Calculated properties

Compound	Space group	Case	experimental value	Functional	Remark	Result
Y6Bi5Te7	Pmm2	-	-	r2SCAN+rVV10	-	density 7.74 g/cm³; formation energy ΔE_cp relative to the most competing phases 27 meV per atom; atomization energy per atom 4.37 eV per atom; density of states at the Fermi energy 0.15 per eV per atom
Ag2SnTe3	Cmc21	-	-	r2SCAN+rVV10	-	magnetization M 0.00 Bohr magnetons per atom
CdMgP8	C2221, No. 20	-	-	r2SCAN+rVV10	-	density 3.21 g/cm³; formation energy ΔE_cp relative to the most competing phases 4 meV per atom; atomization energy per atom 3.43 eV per atom
Bi3BaGe3As5O24	P3, No. 143	-	-	HSE06 hybrid DFT	-	computed smallest direct gap 4.18 eV; density 6.54 g/cm³; formation energy ΔE_cp relative to the most competing phases 23 meV per atom
MoBi6O12	R-3, No. 148	-	-	a photodiode's simulation (drift-diffusion, with HSE06's gap and AMSET on r2SCAN's bands)	-	photodiode 3 dB bandwidth 1.11 GHz; bandwidth-efficiency product (BEP) 1.11 GHz; J_sat 361.7 A/cm²; QE (λ = 355 nm) 100 %
ReW2C3	R32, No. 155	-	-	r2SCAN meta-GGA	-	density 15.94 g/cm³; formation energy ΔE_cp relative to the most competing phases 41 meV per atom; atomization energy per atom 7.82 eV per atom; density of states at the Fermi energy 0.23 per eV per atom
HgBaK2Sb2	Pmc21, No. 26	-	-	r2SCAN+rVV10	-	enthalpy of formation -0.75 eV per atom
Rh2SiAs2Te	P21, No. 4	-	-	HSEsol	-	magnetization M 0.00 Bohr magnetons per atom
Fe2BaAs2	I4/mmm, No. 139	j: 0.5, double counting: fixed, bands: r2scan, kelvin: 600	-	r2SCAN+DMFT at 600 K with J = 0.5 eV and a fixed double counting	with mostly assumed scattering	paramagnetic-state electron thermal conductivity at 600 K from dynamical mean-field theory 8.8 W m-1 K-1
BeAl2GeN4	I-42m	(110) surface	-	r2SCAN meta-GGA	-	surface energy γ 2.40 J/m2
BaSe2	C2/c	-	volume 33.10 Å³/atom (diffraction)	r2SCAN+rVV10	-	V/N 33.0 Å^3/atom
Pd2RhTh	P4/mmm, No. 123	-	-	r2SCAN+rVV10	-	V/N 17.8 Å^3/atom